Computed values

When Cd5S3Se3Zn [P3m1] (-0.75% biaxial strain in the (10-10) plane) is calculated with TPSS, the conduction-band effective mass is 0.11 m_e. When S3SeW2 [R3m] (R3m order with 5% unlike pairs) is calculated with PET-OMAD-S+D3(BJ) (machine-learned potential), the mean atomic volume is 17.0 Å3/atom. We ran PBEsol on BaCu2S2 [I4/mmm] (+1.5% uniaxial strain along [110], other dimensions held) and found that its frequency of the lowest Γ-point optical mode (negative values denote imaginary frequencies) is 68.41 cm⁻¹. We ran PET-OMat-S (machine-learned potential) on Cd2Nb5 [I4/mmm] and found that its VRH shear modulus G is 28.27 GPa, its Hill Young's modulus E_H is 77.84 GPa, its second-order elastic constant C11 is 167.3 GPa, its second-order elastic constant C12 is 88.05 GPa, its second-order elastic constant C13 is 86.32 GPa and its second-order elastic constant C33 is 113.9 GPa. We ran r²SCAN+rVV10 on C2N2Te3 [Pnma] and found that its conduction-band effective mass is 0.62 m_e. We ran BLYP on ScTlSe2O8 [P-3m1] and found that its conduction-band effective mass is 0.58 m_e. We ran PBEsol on Ni2Ti [Immm] and found that its mean atomic volume is 12.0 Å3/atom. We ran PBEsol+DMFT on Ga4MnNi5 [P4/mmm] (at 5 GPa) and found that its calculated band gap E_g is 0.00 eV. When Co2MoNbRu2 [Cm] is calculated with PBEsol, the electronic density of states near the Fermi level (within about 0.4 eV) is 1.060 states/eV per atom. When AuBiCs2 [Cmcm] (+3% biaxial strain in the (001) plane) is calculated with r²SCAN, the mean atomic volume is 46.1 Å3/atom. We ran rVV10 on 1T-silicon ditelluride (-1.5% uniaxial strain along [11-20]) and found that its calculated band gap E_g is 0.00 eV. We ran PBEsol on Nb5Ga2C3 [R-3m] (on the lattice of V5Ga2C3) and found that its electronic density of states near the Fermi level (within about 0.2 eV) is 0.219 states/eV per atom. When C4SiSn5 [R3m] is calculated with MS-PBEl, the electronic density of states near the Fermi level (within about 0.2 eV) is 0.361 states/eV per atom. We ran PBEsol on CdRu4Y6Zn [P4/mmm] (at 3 GPa) and found that its calculated band gap E_g is 0.00 eV. When Zn2InSb2 [I4/mmm] (+2.4% biaxial strain in the (110) plane) is calculated with vdW-DF3-opt1, the mean atomic volume is 24.6 Å3/atom. Experiment gives unstrained SrIn2O4 (tunnel structure, Pnma) a band gap of 3.6 eV. We ran PBEsol on strontium indium oxide (SrIn2O4) [Ama2] (-0.75% biaxial strain in the (001) plane) and found that its calculated min. direct gap is 1.282 eV. When CdZrO3 [Pnma] is calculated with B3PW91, the calculated min. direct gap is 4.512 eV. We ran HSE06 on VTi2Si2C5 [P3m1] (+3% biaxial strain in the (11-20) plane, other dimensions held) (remark: doubtful: the cells may be in different spin or electronic states, so their differences needn't come from the stated change) and found that its total magnetic moment per atom is 0.10 μB per atom. We ran HSE06 on Al6As3GaP4 [R3m] (+1.6% biaxial strain in the (0001) plane) and found that its mean atomic volume is 22.0 Å3/atom. We ran PET-OMAD-S (machine-learned potential) on Cd5MgTe7Zn [R3m] (-1% uniaxial strain along [11-20]) and found that its strain energy is 0.436 meV atom⁻¹ and its applied uniaxial stress (σ > 0 for tension) is -0.411 GPa. When Al4CrPt2 [R-3m] is calculated with mBEEF, the electronic density of states near the Fermi level (within about 0.4 eV) is 0.186 states/eV per atom and the largest atomic spin magnetic moment is 3.276 μ_B. As measured, unstrained Sc2Te3 (Fddd) has a volume of 29.41 Å³/atom (298 K, diffraction). When scandium sesquitelluride (Sc2Te3) [Fddd] (+0.5% biaxial strain in the (100) plane) is calculated with r²SCAN, the mean atomic volume is 30.6 Å3/atom. When IrMo8Nb4Rh3 [Cm] (-3% biaxial strain in the (001) plane) is calculated with r²SCAN, the lattice constant a is 9.751 Å, the b is 9.721 Å, the unit cell dimension c is 7.048 Å, the crystal density is 11.18 g/cm³, the average distance from each atom to its closest neighbor is 2.525 Å and the shortest Mo nearest-neighbour distance is 2.408 Å. We ran PBEsol+SOC on BaBiFeLaO6 [Cm] and found that its total magnetic moment per atom is 0.40 μB per atom.